Computed values

[HSE06] monoclinic Y4Sn3Ge (space group Cm): formation energy = -0.9 eV atom⁻¹
[r2SCAN] Rb2ZnI3Cl (space group Immm): formation energy = -1.5 eV atom⁻¹
[r2SCAN] cubic IrPt3Sn8 (space group Pm-3m): formation energy = -0.4 eV atom⁻¹
[HSE06] tetragonal HfMoNi2Ge4 (space group P4mm): formation energy = -0.4 eV atom⁻¹
[WC] cubic CuAg3 (space group Pm-3m): formation energy = 0.1 eV atom⁻¹
[r2SCAN] Na2V2Br5Cl (space group Amm2) (remark: not the ground state): formation energy = -1.5 eV atom⁻¹
[HSE06] KRbLaYTe4 (space group P2/m): formation energy = -1.7 eV atom⁻¹
[PBEsol] B5P2AsBi2 (space group C2): formation energy = 0.2 eV atom⁻¹
[MS2] sperrylite (PtAs2) (remark: doubtful: it includes the strain energy of another functional's geometry): formation energy = -0.6 eV atom⁻¹; vs experiment: formation enthalpy = -176 kJ/mol, or -0.607 eV per atom (give or take 0.051, at 298 K, from decomposition pressures by torsion effusion)
[WC] Ge3N4 (space group P31c) (remark: doubtful: it includes the strain energy of another functional's geometry): formation energy = -0.1 eV atom⁻¹; vs experiment: Ge3N4 (phase not stated): formation enthalpy = -65.3 kJ/mol (298 K)
[r2SCAN] PbSi6C (space group P-42m): formation energy = 0.4 eV atom⁻¹
[SCAN+rVV10] tetragonal Rb2CdGeS4 (space group I-4): formation energy = -1.0 eV atom⁻¹
[r2SCAN] tetragonal YCuOSe (space group P4/nmm): formation energy = -2.2 eV atom⁻¹
[r2SCAN+SOC] hexagonal Ba2LiAuAs2 (space group P-6m2): formation energy = -1.1 eV atom⁻¹
[SOGGA] rhombohedral PbCd5S6 (space group R3): formation energy = -0.5 eV atom⁻¹
[PET-MAD-S 1.6 (machine-learned potential)] tetragonal Zn4SSe2Te (space group P-4m2): formation energy = -0.8 eV atom⁻¹
[LDA] trigonal Hf2ZrSnSe8 (space group P3m1) (remark: doubtful: it includes the strain energy of another functional's geometry): formation energy = -1.1 eV atom⁻¹
[GAM] tetragonal RhAlCu6 (space group P4/mmm): formation energy = -0.1 eV atom⁻¹
[LDA] rhombohedral Pb3Sn2SeTe4 (space group R3m) (remark: doubtful: it includes the strain energy of another functional's geometry): formation energy = -0.4 eV atom⁻¹
[SCAN] rhombohedral CaAgSeI (space group R-3m) (remark: doubtful: it includes the strain energy of another functional's geometry): formation energy = -1.3 eV atom⁻¹
[PBEsol] MgTiIrIn (space group F-43m): formation energy = -0.4 eV atom⁻¹
[MACE-MPA-0 (machine-learned potential)] Ge6STe5 (space group C2/m): formation energy = -0.1 eV atom⁻¹
[LDA] monoclinic Cs2AlVTe4 (space group C2) (remark: doubtful: it includes the strain energy of another functional's geometry): formation energy = -0.6 eV atom⁻¹
[PBEsol] orthorhombic Na2Ni3Se4 (space group Fmmm): formation energy = -0.5 eV atom⁻¹
[r2SCAN+SOC] tetragonal Pt3ZnGa2 (space group P4/mmm) (remark: doubtful: it includes the strain energy of another functional's geometry): formation energy = -0.5 eV atom⁻¹
[AM05] orthorhombic Sn5GeSi4 (space group Imm2): formation energy = 0.1 eV atom⁻¹
[r2SCAN] rhombohedral SrLa2ZrO6 (space group R-3): formation energy = -3.6 eV atom⁻¹
[r2SCAN] orthorhombic Al2PAs (space group Pmc21): formation energy = -0.7 eV atom⁻¹
[LDA] trigonal InSnSb (space group P3m1): formation energy = 0.0 eV atom⁻¹
[PET-OMat-S (machine-learned potential)] tetragonal YMn2Ge2 (space group I4/mmm): formation energy = -0.5 eV atom⁻¹
[r2SCAN+D3(BJ)] CsBiO2 (space group C2/c): formation energy = -1.5 eV atom⁻¹
[rev-vdW-DF2] orthorhombic AgAlSTe (space group I212121): formation energy = -0.6 eV atom⁻¹